Simulation summary

* VWTi2O8 (Pmmm): SevenNet-l3i5 (machine-learned potential) (remark: doubtful: it relaxed to a cell whose proportions differ from the given one's by over 8%) average volume per atom 11.1 Å³/atom
* NaCl-type AgF: PBEsol+SOC average volume per atom 14.5 Å³/atom [experiment: volume = 14.89 Å³/atom (diffraction)]
* CdZn2Te3 (C2221), +1.5% biaxial strain in the (100) plane: DFT-r2SCAN average volume per atom 31.0 Å³/atom
* Y₂PTe₂S (No. 164): DFT-r2SCAN average volume per atom 24.7 Å³/atom
* TiVCN (No. 160): PET-OMat-S (machine-learned potential) average volume per atom 9.4 Å³/atom
* Ga₂SbCl (No. 187), under 1 GPa pressure: DFT (LDA) average volume per atom 24.5 Å³/atom
* CoLuSi₂ (No. 71): DFT-PBE average volume per atom 15.6 Å³/atom
* Ge₂SeTe (No. 166), under 1.5 GPa pressure: PET-OMAD-S (machine-learned potential) average volume per atom 23.0 Å³/atom
* Rb2O6IBr (R3m): DFT-r2SCAN average volume per atom 18.5 Å³/atom
* Ru₃MoHf₂Si₃ (No. 38): PET-OMAD-S (machine-learned potential) average volume per atom 14.8 Å³/atom
* SnKS₂ (No. 166): PET-OMat-S (machine-learned potential) average volume per atom 26.2 Å³/atom [experiment: volume = 24.89 Å³/atom (diffraction)]
* TiSrO₃ (No. 194), uniaxial strain ε = +2% along [11̄00]: DFT-r2SCAN average volume per atom 12.4 Å³/atom [experiment: unstrained TiSrO3 (Pm-3m): volume = 11.91 Å³/atom (diffraction)]
* CuSbSeTe (P3m1): DFT-PBE average volume per atom 26.1 Å³/atom
* Ga₄PN₃ (No. 215): DFT-r2SCAN average volume per atom 13.4 Å³/atom
* RuPdTi₂Si₄ (No. 6), under 3 GPa pressure: PET-OMAD-S (machine-learned potential) average volume per atom 13.8 Å³/atom
* Mo₂WS₆ (No. 156): rev-vdW-DF2 average volume per atom 17.9 Å³/atom
* Pb₂SnSi₃Ge₆ (No. 157): DFT-r2SCAN average volume per atom 25.8 Å³/atom
* MnI₂ (No. 12): rVV10 average volume per atom 33.5 Å³/atom
* GaAl2N3 (P3m1), +0.75% biaxial strain in the (10-10) plane: DFT-PBEsol average volume per atom 10.9 Å³/atom
* Ni₂CoFe₃ (No. 12), uniaxial strain ε = -1% along [001]: DFT-PBE average volume per atom 11.3 Å³/atom
* Ag₂Na₃Cl₅ (No. 12): PET-OMat-S (machine-learned potential) average volume per atom 22.7 Å³/atom
* MgNaP (No. 186): BLYP average volume per atom 26.4 Å³/atom
* wurtzite HgTe: DFT-PBEsol average volume per atom 34.8 Å³/atom [experiment: HgTe (F-43m): volume = 33.85 Å³/atom (diffraction)]
* Al₂In₂BAs₅ (No. 8), -3% (001) biaxial strain: DFT-PBEsol average volume per atom 21.9 Å³/atom